Formula; Symmetry; System; Functional; Remark; Result; expt.
A15 V3Au; Pm-3n; -; PET-OMAD-S (machine-learned potential); -; V/N 14 Å3/atom; V3Au (Pm-3m): volume = 15.57 Å³/atom (diffraction)
ordered Zn0.5Cd0.5SnPAs; C2; +2% uniaxial deformation along [001]; PET-MAD-S 1.6 (machine-learned potential); -; V/N 26 Å3/atom; -
Ca3Zn; Pm-3m; -; HISS; without LO-TO splitting; ω_max(Γ) 214 1/cm; -
Mg3Pd2CuGa3; P-62m; -; HSE06 hybrid DFT; doubtful: it includes the strain energy of another functional's geometry; formation enthalpy -0.5 eV/atom; -
MgHgSe2; P-4m2; +2.4% biaxial strain in the (001) plane; RS-DDH; -; calculated energy band gap 1.3 eV; -
HfN2O6F2; P-3m1; -; rVV10; -; effective mass of electrons 0.89 m₀; -
TaWS2Se2; P3m1; +3% (0001) biaxial strain; rVV10; without LO-TO splitting; ω_max(Γ) 368 1/cm; -
Nb6CN2; P-31m; -; DFT (PBEsol); -; formation enthalpy -0.9 eV/atom; -
ordered Cd2Si0.5Ge0.5O4; F-43m; -; DFT (PBEsol); without LO-TO splitting; ω_max(Γ) 769 1/cm; -
SrMgScPt2; I-4m2; -; HSE06 hybrid DFT; -; lowest optical phonon frequency at Γ (imaginary shown as negative) 89.53 1/cm; -
Ce2N2Se; P-3m1; -3% biaxial strain in the (0001) plane; PET-OMat-S (machine-learned potential); -; lowest optical phonon frequency at Γ (imaginary shown as negative) 114.2 1/cm; -
ordered AlAs0.8Sb0.2; R3m; -; HISS+SOC; -; effective mass of electrons 0.31 m₀; -
Rb4HClBr2; P2/m; -1% uniaxial deformation along [001]; r²SCAN+D4; -; V/N 37 Å3/atom; -
Na2CdBr4; Cmmm; -; r²SCANh; -; calculated smallest direct gap 4.459 eV; -
ZrMoCN; P31m; -; PET-OMAD-S (machine-learned potential); -; bulk modulus B 252 GPa; -
Rb2AgAlCl6; Fm-3m; -; r2SCAN meta-GGA; -; "lattice parameter along the a axis 10.09 angstrom; ρ 3.350 g cm⁻³; average nearest-neighbor distance 2.622 angstrom"; -
lanthanum orthoantimonate; I41/a; -; r2SCAN meta-GGA; -; "lattice parameter along the a axis 5.425 angstrom; c 11.72 angstrom; ρ 6.250 g cm⁻³; average nearest-neighbor distance 1.991 angstrom"; -
Ga3P2As; P63mc; -; GFN1-xTB (tight binding); -; V/N 23 Å3/atom; -
Ba3Sc2Cu2O5S2; I4/mmm; -; DFT (PBEsol); -; "hole effective mass (harmonic mean over directions) 1.091 m₀; Hill shear modulus 49.51 GPa; Hill-averaged Young's modulus 126.7 GPa; single-crystal elastic constant C11 176.7 GPa; single-crystal elastic constant C12 92.67 GPa"; -
NiAuAgIn; I-4m2; -; DFT (PBEsol); -; formation enthalpy 0.0 eV/atom; -
ordered Ba0.8Ca0.2Te; I4/mmm; -; DFT (PBEsol); -; lowest optical phonon frequency at Γ (imaginary shown as negative) 25.19 1/cm; -
ZrMoNiSi3; Amm2; -; r2SCAN meta-GGA; -; formation enthalpy -0.4 eV/atom; -
nickel monogermanide; P6/mmm; -; r2SCAN meta-GGA; -; V/N 14 Å3/atom; NiGe (Pnma): volume = 13.40 Å³/atom (diffraction)
AlHfZn; I4mm; -; r2SCAN meta-GGA; -; bulk resistivity at room temperature 18 μΩ·cm; -
MgAgNiAl; F-43m; -; DFT-LDA; -; "density of states N(E) averaged over approximately EF ± 0.2 eV 0.352 states/eV per atom; mean carrier speed at the Fermi energy 9.038 10⁵ m/s"; -
ordered KNaS0.5Se0.5; P4mm; -; r2SCAN meta-GGA; -; "average high-frequency dielectric constant 3.390; long-wavelength index of refraction (isotropic average) 1.841; ne − no 0.000"; -
InAl2P3; I-4m2; +1% (001) biaxial strain; r2SCAN meta-GGA; -; ε⊥ (normal to the (001) plane) -1.040 %; -
In5As3SO2; Pmm2; +1.6% strain along [100], no Poisson relaxation; r2SCAN meta-GGA; -; "average nearest-neighbor distance 2.328 angstrom; shortest As–neighbor distance in the first coordination shell 2.587 angstrom; largest As–ligand distance in the first coordination shell 2.666 angstrom"; -
TiMoSi3C5; P3m1; +2% (0001) biaxial strain; DFT (PBEsol); -; lowest optical phonon frequency at Γ (imaginary shown as negative) 80.98 1/cm; -
CaAgIn2; R3m; -; DFT (PBEsol); -; formation enthalpy -0.3 eV/atom; -
Ba2AlTaO6; Fm-3m; -; G0W0+BSE; -; "exciton binding energy (lowest direct state) 0.763 eV; index of refraction n at a wavelength of 589 nm accounting for electron-hole attraction 2.185"; -
SrO3; Aea2; -; WC; -; bulk modulus B 63 GPa; -